At the DFT-HSE06 level, Sr₂LuNbO₆ in No. 12 shows a theoretical electronic band gap of 4.8 eV.
At the DFT-HSE06 level, ScAu₄Sn in No. 216 shows a theoretical electronic band gap of 0.0 eV.
According to DFT-HSE06, infinite-layer LaNiO₂ (pressure: 10 GPa) has a theoretical electronic band gap of 0.0 eV.
At the MS-PBEl level, MAX-phase Ti₂GaC (+2.4% [0001] uniaxial strain, lateral dimensions fixed) shows a theoretical electronic band gap of 0.0 eV.
At the DFT (LDA) level, Y₆As₅S in No. 12 shows a theoretical electronic band gap of 0.0 eV.
According to DFT-PBEsol, Ir₃RuCu₂ in No. 99 has a theoretical electronic band gap of 0.0 eV.
At the DFT-PBEsol level, cubic La₂O₃ shows a theoretical electronic band gap of 3.4 eV. In experiments on La2O3 (C-form, Ia-3), the optical gap is 5.6 eV (film, onset of strong absorption, UV absorption edge).
At the BEEF-vdW level, Ta2Sb2SO in P-1 shows a theoretical electronic band gap of 0.0 eV.
According to DFT-HSE06, ThSi2-type YSi₂ in No. 141 (+2.4% biaxial strain parallel to (001)) has a theoretical electronic band gap of 0.0 eV. Experimentally, unstrained YSi2 (phase not stated) has a band gap of 0 eV (metallic, no gap).
According to PBEsol+DMFT, VAg₆In in No. 123 (remark: not the ground state) has a theoretical electronic band gap of 0.0 eV.
At the DFT-HSE06 level, Co₆HfTiNbSi₆ in No. 42 shows a theoretical electronic band gap of 0.0 eV.
At the DFT-HSE06 level, MgCdZn₂Se₂S₂ in No. 8 shows a theoretical electronic band gap of 2.5 eV.
At the DFT-HSE06 level, Ti₄NiAg in No. 123 shows a theoretical electronic band gap of 0.0 eV.
At the r2SCANh level, Ca₂HfGeO₆ in No. 87 shows a theoretical electronic band gap of 6.0 eV.
At the DFT-PBEsol level, Nb₂TaSiGe₅ in No. 5 (-2.4% biaxial strain parallel to (001)) shows a theoretical electronic band gap of 0.0 eV.
According to ωB97X, BeAg₂SiS₄ in No. 5 (I4̄ ordering) has a theoretical electronic band gap of 8.6 eV.
According to DFT-HSE06, CrB in Cmcm (+4.5% shear strain between [001] and [100]) has a theoretical electronic band gap of 0.0 eV. Experimentally, unstrained CrB (orthorhombic, Bf type, Cmcm) has a band gap of 0 eV (metallic, no gap).
According to DFT-HSE06, SrMgAg₂Au₃ in No. 5 (lattice fixed to that of CaMgAg₂Au₃) has a theoretical electronic band gap of 0.0 eV.
At the HSE06+D3 level, ScI₃ in No. 176 (initial space group P63/m) shows a theoretical electronic band gap of 2.7 eV.
At the DFT (LDA) level, PuSe₂ in No. 129 (ε_biax = +1.5% in the (001) plane, all other strains zero) shows a theoretical electronic band gap of 0.0 eV.
According to DFT-HSE06, Zn2Sn2As3P in C2 has a theoretical electronic band gap of 0.9 eV.
According to HISS, FeGe₂ in No. 136 has a theoretical electronic band gap of 0.8 eV. Measurements on FeGe2 (I4/mcm) find a band gap of 0 eV (metallic, no gap).
At the DFT-HSE06 level, Zr₂TiS₂Se₄ in No. 164 shows a theoretical electronic band gap of 0.5 eV.
At the HISS level, Au₄In₃Sn₃ in No. 13 shows a theoretical electronic band gap of 0.0 eV.
According to LAK, Co₂TiSi₂ in No. 139 has a theoretical electronic band gap of 0.0 eV.
At the DFT-PBEsol level, TaGaO₂ in No. 166 shows a theoretical electronic band gap of 0.0 eV.
According to HSE12s, NiCuAl₄ in No. 12 has a theoretical electronic band gap of 0.0 eV.
According to DFT-PBEsol, BaMn₃O₄ in No. 65 has a theoretical electronic band gap of 0.0 eV.
At the r2SCANh level, In₅Ga₂PSb₆ in No. 160 (+2% biaxial strain parallel to (0001)) shows a theoretical electronic band gap of 0.2 eV.
At the DD-RSH-CAM level, ZnZrF₆ in No. 163 (lattice fixed to that of ZnTiF₆) shows a theoretical electronic band gap of 12.4 eV.
According to DFT-HSE06, wurtzite InSb in No. 186 (pressure: 1 GPa) has a theoretical electronic band gap of 0.4 eV. Measurements on InSb (zincblende, F-43m) at ambient pressure find a band gap of 0.18 eV (298 K).
According to AM05, CdIn₇ in No. 225 has a theoretical electronic band gap of 0.0 eV.